DFT-PBEsol predicts that Ag2AlGaSe4 in No. 82 (remark: without LO-TO splitting) has a highest phonon wavenumber at q = 0 (without LO–TO splitting) of 342 cm^-1.
r²SCAN+SOC predicts that NbFe3 in No. 221 (keeping the VFe3 lattice) has a net magnetic moment μ of 0.77 Bohr magnetons per atom.
DFT-PBEsol gives La2Co3RuGe4 in No. 115 a cell volume per atom of 17.1 A^3/atom.
SCAN gives Ga4AlAs5 in No. 82 (ε_biax = +1.5% in the (001) plane, all other strains zero) a calculated band gap E_g of 0.83 eV. Experimentally, Al0.2Ga0.8As (alloy, F-43m) has a band gap of 1.7 eV (film, host layers of quantum well solar cell).
DFT-r2SCAN predicts that PdSn4 in No. 68 (+2% (001) biaxial strain) has a cell volume per atom of 24.5 A^3/atom. In the lab, unstrained PdSn4 (Ccce) shows a volume of 23.55 Å³/atom (diffraction).
DFT-PBEsol predicts that ErB2C in Pmma has a D_calc of 7.854 g/cc, an average nearest-neighbor distance of 1.716 angstrom, a length of lattice vector a of 5.994 angstrom, a length of lattice vector b of 3.458 angstrom, a cell parameter along the c axis of 4.098 angstrom and a mean bond length between the Er site and its 16 nearest neighbours of 2.715 angstrom.
DFT-PBEsol gives Ba6MgCu in I4/mmm a cell volume per atom of 45.7 A^3/atom.
DFT-HSE06 predicts that MgZrZn in No. 129 (+4.5% shear, axes [100] and [001]) has a calculated band gap E_g of 0.00 eV.
DFT-HSE06 gives Rb3KCu2Sb2 in No. 6 a mean bond length between the Sb site and its 2 nearest neighbours of 2.518 angstrom.
DFT-r2SCAN predicts that Ge5SnSe4Te2 in No. 25 has a DOS within ~0.4 eV of E_F of 0.288 states/eV per atom.
PET-OMAD-S (machine-learned potential) gives Hf4ZrRh in No. 123 an elastic stiffness constant C44 of 51.46 GPa, an isotropic Poisson ratio (VRH) of 0.345, a polycrystalline longitudinal sound velocity of 3.470 km s⁻¹, a transverse acoustic velocity v_T in polycrystalline form of 1.690 km s⁻¹ and a Debye temperature (elastic) of 208.0 K.
DFT (LDA) gives Sr4Ir4Ga2SnGe in No. 107 a DOS within ~0.4 eV of E_F of 0.501 states/eV per atom.
DFT (LDA) predicts that W2MoSe4Te2 in No. 156 (remark: doubtful: it includes the strain energy of another functional's geometry) has a formation energy per atom of -0.47 eV per atom.
rev-vdW-DF2 gives LiSbS in No. 11 a formation energy per atom of -0.81 eV per atom.
DFT-r2SCAN gives MgCdGe2P3As in P1 a cell volume per atom of 22.9 A^3/atom.
SCAN gives TlMnF3 in Pm-3m a net magnetic moment μ of 0.00 Bohr magnetons per atom.
DFT-HSE06 predicts that NiMn2S4 in No. 12 (remark: not the ground state) has a calculated band gap E_g of 0.00 eV.
DFT-PBEsol gives Mo3AgO8 in No. 12 a reflectance R at λ = 589 nm of 20.68 %, a refractive index at 589 nm of 1.460, an optical constant k at λ = 589 nm of 1.145, a refractive index at 193 nm of 1.190 and an optical constant k at λ = 193 nm of 0.809.
mBEEF gives VPt2Al4 in R-3m (remark: not the ground state) a net magnetic moment μ of 0.00 Bohr magnetons per atom.
DFT-r2SCAN gives SiO2 in No. 14 (-0.75% (100) biaxial strain) a CBM effective mass of 0.56 m_0. Experiment gives SiO2 (amorphous) an electron mass of 0.5 m_e (film, tunnelling effective mass, thermally grown thin oxide, Fowler-Nordheim tunnelling).
DFT-HSE06 predicts that Pd2AlSi in No. 14 has a formation energy per atom of -0.83 eV per atom.
PET-OMat-S (machine-learned potential) predicts that Hg2Be4Se3Te3 in No. 156 has an elastic stiffness constant C44 of 22.70 GPa, an isotropic Poisson ratio (VRH) of 0.295, a polycrystalline longitudinal sound velocity of 3.690 km s⁻¹, a transverse acoustic velocity v_T in polycrystalline form of 1.989 km s⁻¹ and a Debye temperature (elastic) of 229.1 K.
MS0 gives Ca4H6BrCl in C2/m (+3% uniaxial strain along [010]) (remark: doubtful) a CBM effective mass of 0.68 m_0.
rMS-RPBEl gives Rb2CaHgF6 in No. 225 a CBM effective mass of 0.81 m_0.